Simulation summary

crystal & space group & system & experiment & method & remark & result \\
\hline
InTe & Fm-3m & - & volume 29.22 Å³/atom (diffraction) & DFT (PBE) & - & atomic volume 31.1 Å³/atom \\
LiSnBi & F-43m & wavelength: 250, thickness: 10 & - & DFT (r2SCAN) & - & CIELAB red–green component 0.00; b* 1; CIE 1976 a,b chroma 1; total solar absorptance of a smooth, flat surface 6 %; visible light transmittance of a film 10 nm thick 31 %; width of the hyperbolic energy window 0.00 eV \\
HgW2AsS3 & P-6m2 & - & - & hybrid DFT (HSE06) & - & magnetic moment 0.00 Bohr magnetons per atom \\
MgZnTh2N4 & Pmc2_1 & - & - & hybrid DFT (HSE06) & - & calculated VBM–CBM gap 1.42 eV \\
HoCu3I6 & Pmn21 & - & - & DFT (r2SCAN) & - & optical dielectric constant 4.72; min ω_opt(Γ) 16 1/cm; highest zone-centre vibrational frequency including the LO shift 193 1/cm; average polar-mode frequency ⟨ω⟩ 88 1/cm \\
TlAcSe2 & P6_3/mmc & - & - & DFT (r2SCAN) & - & static εr 19.8 \\
MgTaON & P6_3mc & - & - & DFT (r2SCAN) & - & E_f -1.95 eV per atom \\
Li2Si3B2O10 & C2 & - & - & DFT (r2SCAN) & - & E_f -2.80 eV per atom \\
KAc5Te6S6 & Pmm2 & - & - & r²SCAN+rVV10 & - & atomic volume 29.3 Å³/atom \\
BiCl3 & Pnma & - & - & r²SCAN+D4 & - & magnetic moment 0.00 Bohr magnetons per atom \\
ErSc3O6 & Pcca & - & - & DFT (PBEsol) & - & E_f -3.65 eV per atom \\
L12 ScGa3 & Pm-3m & - & - & DFT (r2SCAN) & - & E_f -0.51 eV per atom \\
InCrS3 & R3c & - & - & r²SCAN+rVV10 & - & calculated VBM–CBM gap 1.20 eV \\
Zr13Ni3Cu17Al & P1 & - & - & DFT (r2SCAN) & - & modulus of rigidity (G) 42 GPa; Young's modulus 115 GPa \\
ScAuSi & P-6m2 & - & - & r²SCAN+rVV10 & - & density 8.54 g cm⁻³; E_compound − E_competing phases -59 meV atom⁻¹; cohesion energy 5.09 eV per atom; total DOS at the Fermi energy 0.12 per eV per atom \\
SnICl & Pnma & - & - & an independent-particle absorption spectrum (r²SCAN+rVV10, shifted to HSE06's gap) & - & double refraction for 589 nm light 0.324; refractive index n (λ = 589 nm) 2.69; calculated absorption onset relative to the band gap 0.03 eV \\
PbGa2Te4 & I-4 & - & - & r²SCAN+rVV10 & - & atomic volume 33.3 Å³/atom \\
La2Si6O15 & P63/m & - & - & r²SCAN, of the electrons alone, at long wavelengths & - & RI 1.654; birefringence Δn 0.012 \\
InI & Cmcm & - & - & r²SCAN+rVV10 & without LO-TO splitting & highest-frequency Γ mode without LO–TO splitting 89 1/cm \\
ThSbTe & P4/nmm & - & - & vdW-DF-cx & - & E_f -1.07 eV per atom \\
GeSe & Cmc2_1 & - & GeSe (orthorhombic): band gap 1.2 eV (approximate value) & hybrid DFT (HSE06) & - & calculated VBM–CBM gap 1.30 eV \\
YOs3B2 & P6/mmm & - & - & DFT (r2SCAN) & - & density 14.16 g cm⁻³; E_compound − E_competing phases 81 meV atom⁻¹; cohesion energy 7.18 eV per atom; total DOS at the Fermi energy 0.47 per eV per atom \\
MgBeC & P63/mmc & - & - & DFT (r2SCAN) & - & density 2.64 g cm⁻³; cohesion energy 4.34 eV per atom \\
1T'-TaTe2 & - & - & - & DFT (r2SCAN) & - & √⟨v_F²⟩ 4.06 10⁵ m/s; r2SCAN mean in-plane plasma frequency ωp,∥ 2.68 eV \\
Ba2Pt2Hg & Immm & - & - & the learned potential PET-MAD, at its own relaxed structure and not DFT's & - & MLIP-relaxed volume 27.03 Å³/atom; formation energy from a machine learning potential at its own optimized geometries -0.787 eV per atom; ML-potential decomposition energy (negative if stable, all structures relaxed with the same potential) 28 meV atom⁻¹ \\
delafossite AgAlO2 & R-3m & - & - & hybrid DFT (HSE06) & - & E_f -2.03 eV per atom \\
LuHfC2 & R-3m & - & - & DFT (r2SCAN) & - & r2SCAN square-wire resistivity ρ (w = 8 nm, T = 300 K) 20.5 μΩ-cm \\
LiMg2Sn2 & I4/mmm & wavelength: 300, thickness: 10 & - & DFT (PBE) & - & CIE 1976 a,b chroma 4; total solar absorptance of a smooth, flat surface 24 %; visible light transmittance of a 10 nm thick film 16 %; width of the hyperbolic energy window 0.00 eV \\
AgZn2InS4 & Pmn2_1 & - & - & G₀W₀@r²SCAN & - & minimum direct G0W0 band gap (r2SCAN starting point) 2.45 eV; direct QP gap minus fundamental QP gap (G_0W_0 from r2SCAN) 0.00 eV \\
Li3CuCl4 & Pm-3m & - & - & r²SCAN+rVV10 & - & magnetic moment 0.00 Bohr magnetons per atom \\
CdSnF4 & Aem2 & - & - & r²SCAN+rVV10 & - & density 5.79 g cm⁻³; E_compound − E_competing phases 27 meV atom⁻¹; cohesion energy 3.85 eV per atom \\
Mg2PdO4 & Imma & - & - & DFT (r2SCAN) & - & mean κ_lat at 300 K with no phonon–isotope scattering (r2SCAN phonon BTE) 40.60 W/m·K; four-phonon contribution to the total scattering rate of heat-carrying phonons at 300 K (BTE, r2SCAN) 3 % \\